Simulation summary

Q: What does EAM (force field) give for TiPd₅ (space group Cmmm, #65)?
A: The volume is 15.4 Å³/atom.

Q: What does TM give for TiPb₂O₆ (space group P3̄1m, #162)?
A: The volume is 12.5 Å³/atom.

Q: What does DFT-r2SCAN give for Ti₂ZnNi₃Al₂ (space group P4̄m2, #115)?
A: The volume is 13.0 Å³/atom.

Task: estimate the r2SCAN+D3(BJ) result for LiO₂Cl (space group Cmcm, #63) (at 2 gigapascals).
Answer: volume 12.6 Å³/atom
As measured, LiO2Cl (P42/ncm) at ambient pressure has a volume of 14.35 Å³/atom (293 K, diffraction).

Task: estimate the PET-OMat-S (machine-learned potential) result for ordered Cd₀.₅Hg₀.₅S (space group P4̄m2, #115).
Answer: volume 26.6 Å³/atom

Task: estimate the DFT-HSE06 result for Gd₂Si₂O₇ (space group C2/m, #12) (at 5 gigapascals).
Answer: volume 13.0 Å³/atom
Measurements on Gd2Si2O7 (P-1) at ambient pressure find a volume of 12.29 Å³/atom (diffraction).

Q: What does DFT-r2SCAN give for KScPo₂ (space group P6₃/mmc, #194)?
A: The volume is 35.3 Å³/atom.

Task: estimate the HSE12 result for LaNi4Ge (space group Cmmm).
Answer: volume 14.5 Å³/atom

Q: What does DFT-HSE06 give for TaIr2In (space group Fm-3m)?
A: The volume is 16.5 Å³/atom.

Q: What does optB86b-vdW give for Sn2Cu (space group I4/mcm)?
A: The volume is 21.0 Å³/atom.

Q: What does r2SCAN+rVV10 give for Pd₃IrGeSi₃ (space group R3, #146)?
A: The volume is 14.1 Å³/atom.

Task: estimate the DFT-r2SCAN result for ThCr2Si2-type SrCo₂Si₂ (space group I4/mmm, #139).
Answer: volume 16.5 Å³/atom

Q: What does MACE-MPA-0 (machine-learned potential) give for Cu₂HgSnSeTe₃ (space group Cm, #8)?
A: The volume is 29.8 Å³/atom.

Task: estimate the DFT-r2SCAN result for CsLiPdH2 (space group I4mm).
Answer: volume 19.8 Å³/atom

Q: What does DFT-PBEsol give for Rh2In3 (space group P-3m1)?
A: The volume is 18.9 Å³/atom.

Task: estimate the r2SCAN+SOC result for Al (space group P6/mmm, #191).
Answer: volume 16.5 Å³/atom
In experiments on Al (Fm-3m), the volume is 16.41 Å³/atom (diffraction).